CaBi2S2F4 (space group I4/mmm) by r2SCAN -> energy of formation -2.33 eV/atom
Ti6KO12 (space group I4/m, no. 87) by r2SCAN -> energy of formation -3.24 eV/atom
AlPt2Mg4Si (space group P-6m2, no. 187) by r2SCAN -> energy of formation -0.72 eV/atom
MnOCl (space group P21/m) by r²SCAN+rVV10 -> energy of formation -1.82 eV/atom
Ti2AlO5 (space group Cmcm, no. 63) by r²SCANh -> energy of formation -3.28 eV/atom
ZnBaAs2O7 (space group P21/c, no. 14) by r2SCAN -> energy of formation -1.90 eV/atom
Pb4AgO4Cl (space group P4/n, no. 85) by r²SCAN+rVV10 -> energy of formation -1.16 eV/atom
InZn2Sc2 (space group P4/mbm, no. 127) by r2SCAN -> energy of formation -0.46 eV/atom
Bi32Ca15SrO64 (space group C2/m, no. 12) by r²SCAN+rVV10 -> energy of formation -1.89 eV/atom
Ti2N (dititanium nitride) (space group P4/nmm, no. 129) by r2SCAN -> energy of formation -1.37 eV/atom; vs measured: Ti2N (P42/mnm): formation enthalpy -397.4 kJ/mol, or -1.373 eV/atom (handbook value quoted as experimental)
Ir2Mn (space group C2/m, no. 12) by r2SCAN -> energy of formation -0.28 eV/atom
TiIn8Si7O28 (space group Cm, no. 8), spin-restricted by B3LYP -> energy of formation -2.44 eV/atom